Simulation summary

cubic BP, -3% biaxial strain in the (111) plane / PBE+D3(BJ) / mean electron effective mass 0.36 m_e; vs measured: unstrained BP (zincblende, F-43m): electron mass = 0.67 m_e (300 K)
wurtzite ZnS (P6_3mc), at 5 GPa / mBJ / mean electron effective mass 0.27 m_e; vs measured: ZnS (P63mc) at ambient pressure: electron mass = 0.28 m_e (experimental value quoted from Madelung's 1992 compilation)
ZnTe, at 2 GPa / LAK / mean electron effective mass 0.12 m_e; vs measured: ZnTe (cubic, F-43m) at ambient pressure: electron mass = 0.122 m_e